monoclinic Na2Tl4Pb3 (space group C2/m, No. 12) by r²SCAN => crystallographic density D_x 9.45 g cm⁻³, energy relative to the most stable decomposition products 9 meV/atom, cohesion energy 2.22 eV per atom, total DOS at the Fermi energy 0.41 per eV per atom
HfTaSe (space group P4/nmm), spin-orbit: if heavy by the Boltzmann equation for a metal (on r²SCAN's electron-phonon coupling, with PBEsol's spin-orbit correction) => e-ph-limited resistivity at 300 K, minimised over current direction 48.72 micro-ohm cm, ratio of the largest to the smallest principal resistivity 8.25, electron transport relaxation time τ_tr at 300 K (Drude model, r2SCAN, incl. any SOC correction) 6.7 fs, electrical resistivity of a square nanowire 8 nm wide at 300 K (r2SCAN, with any SOC correction) 69.4 micro-ohm cm
tetragonal Zr3GeO8 (space group I-42m, No. 121) by r²SCAN => G 64 GPa, elastic modulus 175 GPa
NaSrZrSbO6 (space group F-43m), (100) surface by r²SCAN (remark: may be polar) => surface energy per unit area 1.34 J/m2
orthorhombic TmMnGe (space group Pnma, No. 62) by r²SCAN+DMFT at 600 K with a fixed double counting, paramagnetic, from the conductivity under 0.5 eV => DMFT plasma energy from the partial conductivity sum rule with a cutoff of 0.5 eV 2.95 eV
hexagonal Ca3SbBO3 (space group P63/mmc, No. 194) by r²SCAN => crystallographic density D_x 3.43 g cm⁻³, energy relative to the most stable decomposition products -42 meV/atom, cohesion energy 5.54 eV per atom
triclinic AuBr2 (space group P-1, No. 2) by HSE => calculated minimum direct band gap 1.46 eV
orthorhombic Rb2S3 (space group Cmc21, No. 36) by r²SCAN => electronic part of the relative permittivity (ε_el) 3.66
triclinic K2Zn(NH2)4 (space group P-1, No. 2) by BSE on r²SCAN => nitrogen K-edge XANES linear dichroic signal 5.44 Mb, energy of the first N K-edge peak below the conduction band minimum (BSE) 1.8 eV
triclinic Cu2ZnGeTe2S2 (space group P1, No. 1), temperature: 300, bands: hse06, carriers: electrons, doping: 19 by phonons at Γ and the response to a field (r²SCAN) => static dielectric constant ε_s (AMSET input) 14.1, polar phonon effective energy ħω_eff 29 meV
AgCu2SbS4 (space group I-42m) by HSE => atomic volume 21.2 Å^3/atom
triclinic Bi4O7 (space group P-1, No. 2) by HSE => calculated minimum direct band gap 2.54 eV, crystallographic density D_x 9.12 g cm⁻³, energy relative to the most stable decomposition products 4 meV/atom; vs measured: band gap 1.82 eV (powder, UV-vis diffuse reflectance)